Computed values

crystal  space group  system  functional  remark  result  experiment
C4H5NO4S  P-1  +1% equibiaxial strain in (100)  GW (G0W0 from r2SCAN)  -  calculated E_gap 6.57 eV  -
Pt3OsY2Si4  P-4m2  -  HISS+SOC  -  calculated E_gap 0.00 eV  -
Sn2Pb2Rb3Cs  Pm  -  DFT-PBEsol  -  E_form -0.12 eV/atom  -
rhombohedral selenium  R-3  under an applied pressure of 3 GPa  rSCAN  -  calculated Eg (direct) 1.501 eV  Se (P3221) at ambient pressure: smallest direct gap 1.95 eV (at an unstated temperature)
NbTiLaO6  P-31c  -  DFT-PBEsol  without LO-TO splitting  maximum zone-center phonon frequency (no LO-TO splitting) 723 cm-1  -
Co5Ru  Cmmm  -  DFT (r2SCAN)  doubtful: it includes the strain energy of another functional's geometry  E_form 0.11 eV/atom  -
AlLi2BSe4  I-4  -  DFT (r2SCAN)  -  E_form -0.94 eV/atom  -
SrV2Al9  P6/mmm  -  PET-OMat-S (machine-learned potential)  -  c44 40.31 GPa; VRH Poisson's ratio 0.232; longitudinal sound velocity vl (polycrystalline) 6.463 km/s; vt (polycrystal) 3.817 km/s; Debye temperature ΘD from the average sound velocity 483.7 K  -